DFT results

Crystal, Space group, Theory, Volume [Å³ per atom], measured
HfMnRh₂, P4/mmm, r2SCAN meta-GGA, 15.6, -
Pm₃S₄Y₂, P3̄m1, r²SCAN+rVV10, 24.1, -
Cs3FeCl5, Cmcm, r²SCAN+U+rVV10, 30.7, -
AuCl₂Cs, R3̄m, r²SCAN+rVV10, 33.1, -
CaEu₂H₆, P6̄2m, r²SCAN+rVV10, 12.5, -
BrFe₂Gd₂, P6₃/mmc, r²SCAN+rVV10, 21.9, -
Cs₂F₆Np, P3̄m1, r2SCAN meta-GGA, 20.9, -
HgMoO₄, C2/c, r2SCAN meta-GGA, 13.8, volume 13.58 Å³/atom (diffraction)
N₅ScTi₄, I4/m, r2SCAN meta-GGA, 9.8, -
Ta8W3Re5Se2, P4mm, r²SCAN+rVV10, 17.0, -
CrF₄, Fdd2, r²SCAN+rVV10, 12.5, CrF4 (C2/c): volume 12.42 Å³/atom (diffraction)
calcite-type BO₃V, -, r²SCAN+rVV10, 8.9, volume 8.64 Å³/atom (diffraction)
CrLa₂O₆, I4̄2m, r2SCAN meta-GGA, 15.8, CrLa2O6 (C2/c): volume 14.26 Å³/atom (diffraction)
BeCaF₆K₂, Fm3̄m, r²SCAN+rVV10, 12.7, -
MnFeB2, P21/m, DFT (PBE), 8.2, -
As₂LiLuZn, P3m1, r2SCAN meta-GGA, 19.5, -